Compound	Space group	Case	Theory	Remark	Calculated minimum vertical band gap [eV]	measured
GeSb₂Te₄	R3m	freestanding sheet, 1 monolayer	HSE06	-	0.671	-
AlInO3	R3c	(11-20) surface, 7.7 Å film	HSE06@PBE	-	3.318	-
epsilon-InSe	-	-	HSE06	-	1.045	band gap 1.31 eV (4 K, near-band-edge photoluminescence peak)
ε-GaTe	P-6m2	sheet, 3 layers	rev-vdW-DF2	-	0.885	GaTe (P63/mmc): smallest direct gap 1.45 eV (film, optical transmission)
HgSeTeZn(112̄0)	R3m	6.4 Å thick	PBEsol+D3	-	1.208	-
Al₂AsGaSb₂(100)	Imm2	6.4 Å thick	r2SCAN	-	0.739	-
2H-WS2	P63/mmc	sheet, 2 layers	LDA	-	1.873	WS2 (P63/mmc): smallest direct gap 1.97 eV (roughly, as the A exciton's energy, at an unstated temperature, by spectroscopic ellipsometry, on exfoliated multilayer flakes)
Ge3SSeTe	Cm	(010) surface, 10.0 Å film	HSEsol	-	1.099	-
Ge₂SSe	P2₁/m	freestanding sheet, N = 2 layers	PBEsol	-	1.129	bulk Ge2SSe (alloy, Pnma): smallest direct gap 1.38 eV (polarised absorption and photoreflectance)
CdMgSe₂	P3m1	-	PBE+D3	-	1.310	-
O₄SiSn(010)	Cmmm	6.4 Å thick	PBE	-	1.660	-
1T-HfS2	P-3m1	sheet, 3 layers	HSE06@PBE	-	2.935	-
β-ClNZr	-	freestanding sheet, N = 2 layers	LDA	-	2.085	bulk ClNZr (R-3m): smallest direct gap 3.4 eV (at an unstated temperature, by optical absorption)
AgCuF₄(001)	P2₁/c	5.3 Å thick	LDA	doubtful: the gap is so narrow that the bands may be crossed or inverted	0.096	-
PbSe	Cmcm	sheet, 2 layers	PBE	-	1.111	bulk PbSe (rocksalt, Fm-3m): smallest direct gap 0.29 eV (300 K, direct)
SrLi4CTe	R3m	(11-20) surface, 8.5 Å film	HSE06	doubtful: the cells may differ in a second way, such as a distortion that only some of them made, so their differences needn't come from the stated change	0.475	-
Si2GeSn	Pmma	(100) surface, 6.0 Å film, hydrogen-capped	LDA	-	0.671	-
LaLuO₃(112̄0)	P3m1	3.8 Å thick	HSE06	-	4.272	LaLuO3 (Pnma): optical gap 5.6 eV (at an unstated temperature, on a single crystal)
trigonal Te	-	-	HSE06	-	0.629	band gap 0.33 eV
SnSi3	R3m	(11-20) surface, 8.1 Å film, hydrogen-capped	PBEsol	-	1.088	-
BiSb3Te6	Pm	sheet, 1 layer	HSE06+D3(BJ)	-	1.257	bulk BiSb3Te6 (alloy, R-3m): band gap 0.17 eV (FTIR absorption edge)
GeSi₃(112̄0)	R3m	d_slab = 7.8 Å, hydrogen termination	BLYP	-	1.399	-
α-cristobalite GeO₂(001)	P4₁2₁2	9.1 Å thick	PW91	-	1.896	bulk GeO2 (rutile, P42/mnm): band gap 4.68 eV (10 K, optical absorption)
GaInSe₂	P6₃mc	freestanding sheet, 1 monolayer	HSE06@PBE	-	2.421	-
α-PbO2-type O₂Ti(001)	-	4.9 Å thick	PBEsol	-	2.496	bulk O2Ti (anatase, I41/amd): smallest direct gap 3.98 eV (experiment quoted from earlier work)
MoSTe	Cm	freestanding sheet, N = 2 layers	HSE06@PBE	-	1.465	-
CdHgSeTe(112̄0)	P3m1	4.5 Å thick	r2SCAN	-	2.135	-
C	Fd3̄m	-	LDA	-	5.583	smallest direct gap 7.02 eV (diamond, single crystal, 295 K, reflectance)
AgAlTe2	I-42d	(110) surface, 13.2 Å film	SCAN	-	1.785	bulk AgAlTe2 (chalcopyrite, I-42d): band gap 2.27 eV (300 K)
alpha-GeSe	Pnma	-	rev-vdW-DF2	-	0.888	smallest direct gap 1.15 eV (single crystal, room-temperature absorption)
Br₂CsK(112̄0)	R3̄m	7.5 Å thick	HSE06	-	4.532	-
In₂SeTe	P6₃mc	-	r2SCAN	-	0.581	-